First-principles data

We ran r2SCAN+rVV10 on C<sub>3</sub>H<sub>9</sub>ClSi (space group P2<sub>1</sub>/m) (under 0.5 GPa) (remark: doubtful) and found that its harmonic mean of the directional hole effective masses is 1.797 m0. We ran DFT-PBEsol on Mn3CoIn4 (space group P4/mmm) (on the lattice of Mn3CoSn4) (remark: doubtful) and found that its ⟨d<sub>NN</sub>⟩ is 2.786 Å and its mean distance between the In site and its first-shell neighbors is 2.902 Å. When AgCu<sub>2</sub>I<sub>4</sub> (space group P-42m) is calculated with optB86b-vdW (remark: doubtful: it includes the strain energy of another functional's geometry), the formation energy is -0.4 eV/atom. When Na<sub>2</sub>AgAuTe<sub>2</sub> (space group P-6m2) is calculated with DFT (LDA), the average volume per atom is 25 Å³/atom. We ran DFT (LDA) on tungsten diselenide (WSe<sub>2</sub>) (space group P-6m2) (under 1.5 GPa) and found that its harmonic mean of the directional hole effective masses is 0.816 m0. Experiment gives WSe2 (monolayer, P63/mmc) a hole mass of 0.45 m_e (monolayer, temperature dependence of Shubnikov-de Haas oscillation amplitude). When Ba<sub>2</sub>Pt<sub>4</sub>GeSb<sub>3</sub> (space group P-4m2) ((110)-plane biaxial strain: +0.8%) is calculated with MACE-MPA-0 (machine-learned potential), the average volume per atom is 24 Å³/atom. When Hf<sub>4</sub>Fe<sub>3</sub>Rh (space group P4/mmm) is calculated with DFT-HSE06, the calculated bandgap is 0.0 eV. When hcp cadmium is calculated with DFT-PBEsol (remark: doubtful: it relaxed to a cell whose proportions differ from the given one's by over 8%; without LO-TO splitting), the highest phonon wavenumber at q = 0 (without LO–TO splitting) is 118 1/cm. We ran DFT-PBEsol on ordered Sn<sub>1.5</sub>Ge<sub>2.5</sub>Pb<sub>3</sub> (space group Cm) and found that its formation energy is 0.2 eV/atom. When Ga4N3P (space group R3m) is calculated with SCAN, the density of states within about 0.2 eV of the Fermi energy is 0.050 states/eV per atom. When quaternary Heusler TiFeCoAl is calculated with DFT-PBEsol, the lattice parameter a is 5.736 Å, the mass per unit volume is 6.676 g/cc and the ⟨d<sub>NN</sub>⟩ is 2.484 Å. In experiments on it, a = 5.851 Å (powder, room-temperature XRD refinement). When InGaMgO<sub>4</sub> (space group R3m) (+1.6% equibiaxial strain in (0001), other strain components zero) is calculated with PBEsol0, the calculated minimum direct energy gap is 4.235 eV.